Calculated properties

crystal, symmetry, system, functional, remark, result, lab value
YTi2Si2, I4/mmm, -, DFT (r2SCAN), -, Curie Weiss temperature 236 K, -
Cu₃KS₂, "C2/m, No. 12", r²SCAN-relaxed geometry, G₀W₀@HSE06, -, calculated least direct gap 1.99 eV, "band gap = 1.46 eV (powder, UV-vis absorption)"
Lu₂O₄Zn, "C2/m, No. 12", hole carriers, HSE06 + SOC, -, highest power factor over relaxation time (300 K) 6.3 ×10¹⁰ W/(m K² s); highest power factor over relaxation time (600 K) 16 ×10¹⁰ W/(m K² s); highest power factor over relaxation time (900 K) 25 ×10¹⁰ W/(m K² s), -
La4AuGeN, Cmcm, -, DFT (r2SCAN), -, field gradient Vzz (Au) 58.4 ×10²¹ V/m²; field gradient's asymmetry (Au) 0.04; quadrupole coupling size (Au) 772 MHz; highest NQR line (Au) 386 MHz, -
Bi2MgO6, P42/mnm, "W on Bi's site, in equilibrium with the phases into which the crystal would decompose", r2SCAN with HSE06 band edges, further charges may be stable, formation energy with Fermi level in mid gap -0.25 eV, -
GdLiPdSn, "F-43m, No. 216", -, r2SCAN + SOC, -, "orbital moments (spins along [1 −1 1], Gd) 0.001 μB; orbital moments (spins along [110], Gd) -0.003 μB", -
Mg₂O₃Zn, "Cmc2₁, No. 36", interstitial O, r2SCAN with HSE06 band edges, further charges may be stable, transition level above valence band (+1/0) 0.74 eV; transition level above valence band (0/-2) 3.40 eV; transition level below conduction band (0/-2) 0.90 eV, -
Ta9VO25, I-4, -, DFT (r2SCAN), -, hole Frohlich coupling 6.22, -
wurtz-kesterite GeLi₂Se₄Zn, -, -, DFT (r2SCAN), -, rms displacement along one axis at 0 K (Li) 0.094 Å; rms displacement along one axis at 0 K (Zn) 0.050 Å; rms displacement along one axis at 0 K (Ge) 0.042 Å; rms displacement along one axis at 0 K (Se) 0.047 Å, -
B1 PbTe, -, Pb-site Tl, DD-RSH-CAM, further charges may be stable, transition level above valence band (0/-1) 0.00 eV; transition level below conduction band (0/-1) 0.93 eV, -
Hg₂NaO₄Os, "I-4m2, No. 119", Os-189 Moessbauer spectrometry, r2SCAN+rVV10, -, quadrupole coupling (Os) 14.98 mm/s; field gradient Vzz (Os) 21.0 ×10²¹ V/m²; field gradient's asymmetry (Os) 0.00, -
Ga₄Ir₃NiSr₂, "P-4m2, No. 115", -, DFT (r2SCAN), -, quadrupole coupling size (Ni) 1.45 MHz; highest NQR line (Ni) 0.727 MHz, -
F₂NiO₆S₂, "P-3, No. 147", evaluated at temperature T = 300 K, r2SCAN+U+rVV10, -, lattice thermal conductivity 3.2 W/(m K); isotopically pure lattice thermal conductivity 3.2 W/(m K); lattice thermal conductivity in 100 nm grains 2.5 W/(m K); lattice thermal diffusivity 1.5 mm²/s; heat capacity weighted anharmonic linewidth percent of frequency 2.1, -
Ti₀.₈Hf₀.₂O₁.₂₂N₀.₅₂/GaN heterojunction, -, -, r2SCAN with hybrid band edges, a learned potential made the glass; this method failed a lab check: barrier for electrons, electron barrier 0.047 eV, -
Pt4SeS3, P-4m2, -, HSE06 + SOC, -, "undoped conductivity over relaxation time (a, 600 K) 7.6e-06 ×10¹⁸ per Ω m s; undoped conductivity over relaxation time (c, 600 K) 6.6e-06 ×10¹⁸ per Ω m s", -
CuNi, "Pmma, No. 51", -, r2SCAN + SOC, -, magnetic anisotropy energy 0.018 meV per magnetic atom, -